DFT results

CoCu₃Al₆ (11-20) [P3m1], 6.1 Å film by r2SCAN => mean nearest-neighbor separation 2.419 Å, slab thickness between the outermost nuclei 4.357 Å, shortest interatomic distance 2.316 Å
PtAg, (10-11) slab, about 9 Å thick ({20-21} on the underlying hexagonal axes), with Cu for the outermost Ag by LDA => work function Φ 4.98 eV
ordered Hf₀.₇₅Zr₀.₂₅STe [Pm], 2D form, 1 layer by PET-MAD-S 1.6 (machine-learned potential) (remark: doubtful: it includes the strain energy of another functional's geometry) => ΔEf -1.39 eV atom⁻¹
t-zirconium oxide, Sn_{Zr}, 1 in 16 by r2SCAN+D3(BJ)-ATM => substitution energy E_sub 6.01 eV
Ge₂N₂O [Cm], Na_{Ge}, 1 in 12 by PBEsol (remark: doubtful: it relaxed to a cell whose proportions differ from the given one's by over 8%) => total spin moment ms of the cell 3 μB, largest on-site spin moment 0.634 μB
RbLaS₂ (11-20) [R-3m], 6.4 Å film by CHGNet 0.3.0+D3(BJ) (machine-learned potential) => surface energy σ 0.69 J/m^2
In4Ga2AlP7 [Cm], neutral Ga vacancy (site 1 of 2), 42-atom cell, from the pure elements by HSE06 (remark: doubtful: it includes the strain energy of another functional's geometry) => ΔEf 5.74 eV
MgCuAs, (11-20) film, about 8 Å thick (on the ordered crystal's own axes) by HSEsol+SOC => computed energy gap 0.64 eV
Cs₂PaF₇ (0 0 1) [C2/c], 13.9 Å film by r2SCAN => CBM depth below vacuum 3.58 eV
ZrFe₄Si₂ (1 0 0) [P4₂/mnm], 3.4 Å film by HSE06 (remark: doubtful: it includes the strain energy of another functional's geometry) => surface energy σ 2.22 J/m^2
AgNi₂GaF₈ [Cmmm], neutral Vac_{F} (4-fold site), 24-atom cell by LDA => total spin moment ms of the cell 7 μB, largest on-site spin moment 1.623 μB
InGa₃Sc₂N₆ [R3] by PET-OMat-S (machine-learned potential) => single-crystal elastic constant C44 51.74 GPa, maximum zone-centre phonon frequency ω_max of the modelled cell 635.2 cm-1, Hill-averaged Poisson ratio 0.306, longitudinal sound speed in the polycrystalline material 6.606 km s⁻¹, vt (polycrystal) 3.493 km s⁻¹, Debye characteristic temperature from elastic data 488.8 K
Nb₅GaSn₂ [C2/c] by PET-MAD-S 1.6 (machine-learned potential) => atomic volume 18.4 Å^3/atom [experimental value: Nb5GaSn2 (I4/mcm): volume 18.13 Å³/atom (diffraction)]
Mg2Hg4S2TeSe3 [Cm] by PBEsol => crystallographic density Dx 6.412 g/cm3, mean nearest-neighbor separation 2.587 Å, lattice constant a 22.11 Å, b 4.293 Å, lattice parameter c 7.398 Å, angle between the a and c axes of the conventional cell 109.3 deg
IrPd₃Ni₄Si₈ [Cm], neutral Pdᵢ, 32-atom cell by LDA => DOS near EF (about ±0.4 eV) 0.290 states/eV per atom
BaRuP (1 0 0) [P4/nmm], 8.1 Å film by HSEsol+SOC (remark: doubtful: it includes the strain energy of another functional's geometry) => surface energy σ 1.09 J/m^2
TaPd₅Zn₄ (1 1 0) [P4/mmm], 8.0 Å film by HSEsol => DOS near EF (about ±0.2 eV) 0.373 states/eV per atom
Bi₂STeCl₂ [P3m1], Sb_{Te}, 11.1% Sb by r2SCAN+D3(BJ) (remark: doubtful: the k-mesh, or the interpolation on it, may be too coarse) => lattice parameter c 12.44 Å, mean dopant-site bond length (CN = 3) 3.007 Å, volumetric strain based on volume per atom -0.193 %
SrNiAl₂ [Cmcm] by r2SCAN+rVV10 => DOS near EF (about ±0.2 eV) 0.463 states/eV per atom
YScAgZn [F-43m] by PET-OMAD-S (machine-learned potential) => ΔEf -0.33 eV atom⁻¹
Ba₃Pd₂Ga₂ (1 0 0) [Immm], 4.3 Å film by HSE06 => work function Φ 2.70 eV
Ti₂TaMn (1 1 0) [P4/mmm], 16.8 Å film by HSE06 => computed energy gap 0.00 eV
4Hb-tantalum diselenide, S_{Se} (site 2 of 2), 1 in 32 by MACE-MPA-0 (machine-learned potential) (remark: doubtful: it includes the strain energy of another functional's geometry) => substitution energy E_sub -0.22 eV
L10 NbIr, Pd_{Nb}, 1 in 16 by optB88-vdW => DOS near EF (about ±0.4 eV) 0.793 states/eV per atom